Q: What does GW (G0W0@r2SCAN) give for CaK2Br4 (space group #12)?
A: The computed band gap is 6.83 eV.

Task: estimate the GLLB-SC result for WO2Cl2 (space group Pmc21) (-3% biaxial strain in the (100) plane).
Answer: computed band gap 2.97 eV
Measurements on unstrained WO2Cl2 (Cc) find a band gap of 2.8 eV (UV-vis diffuse reflectance).

Q: What does HSE06+D3(BJ) give for HfZrBr5Cl (space group Cm)?
A: The computed band gap is 0.85 eV.

Q: What does DD-PBE0 give for baddeleyite-type HfO2 (-2% isotropic strain within the (010) plane)?
A: The computed band gap is 6.06 eV.
In the lab, unstrained HfO2 (monoclinic, P21/c) shows a band gap of 5.8 eV.

Task: estimate the r2SCAN+D3(BJ) result for HgSe (space group #5).
Answer: computed band gap 1.12 eV
Experimentally, HgSe (F-43m) has a band gap of 0.0 eV (zero-gap material).

Q: What does DFT (LDA) give for ZrSe3 (space group #11) (+3% isotropic strain within the (001) plane)?
A: The computed band gap is 0.53 eV.
When unstrained ZrSe3 (ZrSe3 type, P21/m) is measured, the optical gap is 1.25 eV.

Task: estimate the AM05 result for NbTaAu5AgS8 (space group #115).
Answer: computed band gap 0.68 eV

Task: estimate the rev-vdW-DF2 result for Au8Pt2NbTa (space group #12) (in the unit cell of TaNbPt2Pd8).
Answer: computed band gap 0.00 eV

Q: What does evGW@r2SCAN give for Cu3KSe2 (space group #164) (in the unit cell of RbCu3Se2)?
A: The computed band gap is 2.17 eV.

Q: What does HISS+SOC give for GaIn3As3Sb (space group #6) (+1.5% [001] uniaxial strain, lateral dimensions fixed) (remark: doubtful: the gap is so narrow that the bands may be crossed or inverted)?
A: The computed band gap is 0.13 eV.

Q: What does DSH give for Ba2WO5 (space group Pnma) (+1% uniaxial strain along [001])?
A: The computed band gap is 5.51 eV.
Measurements on unstrained Ba2WO5 (Pnma) find a band gap of 3.9 eV (powder, UV-vis diffuse reflectance).

Task: estimate the DFT-PBEsol result for Ga3B4P7 (space group #119) (-3% isotropic strain within the (100) plane).
Answer: computed band gap 0.00 eV

Task: estimate the DFT-HSE06 result for CdSr2O3 (space group #164).
Answer: computed band gap 3.57 eV

Q: What does evGW@r2SCAN give for CdS (space group P3221)?
A: The computed band gap is 1.96 eV.
In experiments on CdS (P63mc), the band gap is 2.4 eV (295 K).

Q: What does DFT-r2SCAN give for Ca4N2HI (space group #166)?
A: The computed band gap is 2.54 eV.

Q: What does DFT-HSE06 give for Cd5Mg2STe6 (space group #160)?
A: The computed band gap is 1.29 eV.

Task: estimate the DFT-HSE06 result for NiCrBaAs2 (space group #119) (+3.6% isotropic strain within the (100) plane) (remark: doubtful).
Answer: computed band gap 0.00 eV

Task: estimate the DFT-HSE06 result for TiHfSi2 (space group Pmc21) (on the lattice of TiNbSi2).
Answer: computed band gap 0.00 eV

Task: estimate the DFT-HSE06 result for ZnCuCa4 (space group #123).
Answer: computed band gap 0.00 eV

Q: What does HSEsol give for Ga3RhY3Si2 (space group #189)?
A: The computed band gap is 0.00 eV.

Q: What does HSE06+D3(BJ) give for Sn3S4Se2 (space group C2/m) (-4.5% uniaxial strain along [010])?
A: The computed band gap is 1.07 eV.

Task: estimate the HSE06+D3(BJ) result for ZrSn2S3Se3 (space group P3m1) (on the lattice of ZrPt2S3Se3) (remark: doubtful: the gap is so narrow that the bands may be crossed or inverted).
Answer: computed band gap 0.03 eV

Q: What does DFT-PBEsol give for Li2KSb (space group #166)?
A: The computed band gap is 0.64 eV.

Task: estimate the HISS result for YRe2Ga2C (space group P4/mmm).
Answer: computed band gap 0.00 eV

Q: What does DFT-HSE06 give for Pb4STe3 (space group C2/m) (+1.5% uniaxial strain along [010])?
A: The computed band gap is 1.05 eV.

Task: estimate the DFT-HSE06 result for Ir4Ru (space group #166).
Answer: computed band gap 0.00 eV

Task: estimate the DFT-HSE06 result for InBPSb (space group #160) (uniaxial strain ∥ [0001]: -1.5%).
Answer: computed band gap 1.15 eV

Q: What does DFT-HSE06 give for Heusler InCu2Sc (-1% isotropic strain within the (001) plane)?
A: The computed band gap is 0.00 eV.

Task: estimate the TASK result for TiHf2GeO8 (space group #35).
Answer: computed band gap 3.16 eV

Q: What does DFT-HSE06 give for Zn4CaSeTe4 (space group #44)?
A: The computed band gap is 2.01 eV.

Q: What does DFT-HSE06 give for AlAuZr (space group #187)?
A: The computed band gap is 0.00 eV.

Task: estimate the DFT-r2SCAN result for SrGeBr6 (space group #225).
Answer: computed band gap 0.63 eV